compound & space group & functional & remark & ΔH_f [eV atom⁻¹] & experimental value \\
\hline
β-lithium orthophosphate & - & DFT (r2SCAN) & doubtful: it includes the strain energy of another functional's geometry & -2.65 & formation enthalpy -2096 kJ/mol (powder, 298.15 K, evaluated thermochemical data) \\
rock-salt HfC & Fm-3m & DFT (PBE) & - & -1.01 & formation enthalpy -226 kJ/mol (298 K) \\
hexagonal SiO2 (silicon(IV) oxide) & P6_322, no. 182 & PBEsol+D3(BJ) & - & -2.70 & SiO2 (alpha quartz, P3121): formation enthalpy -910.94 kJ/mol \\
rhombohedral C5GeSi6 & R3, no. 146 & PET-MAD-S 1.6 (machine-learned potential) & - & 0.01 & - \\
tetragonal LiNbS3 & P4mm, no. 99 & r2SCAN+rVV10 & - & -1.00 & - \\
orthorhombic C2InMgP2 & Pmm2, no. 25 & PET-OMAD-S (machine-learned potential) & - & 0.36 & - \\
rhombohedral CuHfInO6Ti & R3, no. 146 & DFT (PBE) & - & -2.32 & - \\
trigonal Hg3Se2Te & P-3m1, no. 164 & MS2 & doubtful: it includes the strain energy of another functional's geometry & -0.06 & - \\